Calculated properties

formula  space group  case  experiment  method  remark  result
tricalcium aluminate  No. 148  carriers: electrons  -  HSE06 hybrid DFT  -  smallest vertical energy difference, up to 5 eV, between the electron band and the next band near the conduction band edge in HSE06 1.42 eV
SrLuCuS3  Cmcm  (011) surface  -  r2SCAN meta-GGA  -  surface energy per unit area 0.6 J/m²
(2 0 1) YSc3P4 surface  No. 65  -  -  r2SCAN+rVV10  -  E_vac − E_F 4.3 eV
Tl2Cu2Hf3Se8  C2/m  -  -  HSE06 with spin-orbit coupling where it matters, averaged at 300 K, over all directions  -  average hole effective mass (HSE06) 0.46 mₑ
Pd2ZrGa  No. 225  -  -  r2SCAN meta-GGA  -  cell volume per atom 16 Å3/atom
Rh4AlSi3  No. 146  -  -  r2SCAN meta-GGA  -  modulus of rigidity (G) 85 GPa; Young's modulus of elasticity 226 GPa
InTaSe2  No. 187  -  -  DFT (PBEsol)  -  mass per unit volume 8.20 g/cm³; E_hull (compound itself excluded from the hull) -1 meV/atom; DOS at the Fermi level 0.37 per eV per atom
Ba8Sr7Bi8In8IrO48  No. 1  -  -  DFT (PBEsol)  the magnetic order is undecided  net spin moment 0.0 μ_B/atom
Hg2ZnTe3  No. 9  -  -  the study of doping limits (r2SCAN+rVV10, against HSE06's band edges)  -  n-type Fermi-level pinning position below the conduction band edge -0.206 eV; p-type pinning energy relative to the VBM -0.48 eV
Sm2PdGa3  No. 8  -  -  r2SCAN meta-GGA  -  ΔE_f -0.8 eV/atom
MgBeSi2As4  No. 82  -  -  r2SCAN meta-GGA  -  modulus of rigidity (G) 44 GPa; Young's modulus of elasticity 109 GPa
HoSeBr  No. 59  Vac_{Br} center  -  a hydrogen-like model (on r2SCAN+rVV10's band mass)  a hydrogen-like estimate; 4f levels left out  DD-RSH-CAM donor ionization energy 0.08 eV; distance of the deepest charge transition level from the closer band edge, calculated with DD-RSH-CAM 0.08 eV
tetragonal barium magnesium disilicate  -  -  -  HSE06 hybrid DFT  -  calculated minimum direct band gap 6.43 eV
Bi4Cu4W7O29(SO3)  No. 1  (1 1 0) surface  -  r2SCAN meta-GGA  -  surface energy per unit area 0.5 J/m²
Sc4AsS2  Pnma  -  -  r2SCAN meta-GGA  -  ΔE_f -1.7 eV/atom
ZnIn2SnAs4  No. 121  -  -  HSE06 with spin-orbit coupling  -  calculated band gap 0.4 eV
wurtzite BP  P63mc  -  BP (F-43m): volume 11.77 Å³/atom (diffraction)  r2SCAN meta-GGA  -  cell volume per atom 12 Å3/atom
(2 0 1) Tc3CoRu9 surface  No. 6  -  -  r2SCAN meta-GGA  -  surface energy per unit area 2.6 J/m²
CuZn2AlS4  No. 82  -  -  HSE06 hybrid DFT  -  calculated minimum direct band gap 3.05 eV
Nb3S2  No. 139  -  -  r2SCAN+rVV10  -  mass per unit volume 6.60 g/cm³; E_hull (compound itself excluded from the hull) 69 meV/atom; E_coh 6.15 eV/atom; DOS at the Fermi level 0.41 per eV per atom
Tl2Re3Se6  C2/c  -  -  r2SCAN+rVV10  -  bulk modulus K 44 GPa
(2 0 -1) Y4Pt3Ga surface  No. 6  -  -  r2SCAN meta-GGA  -  surface energy per unit area 1.3 J/m²
(0 0 1) SrEu2Zn surface  No. 123  -  -  RPBE  -  adsorption energy of intact N2 (RPBE) -1.91 eV
(1 0 0) Na7Al2Sb5 surface  No. 11  -  -  r2SCAN meta-GGA  on (100), C next to Na, H to Sb  r2SCAN final-state (FS) energy of CH4 split into neighbouring adsorbates 1.34 eV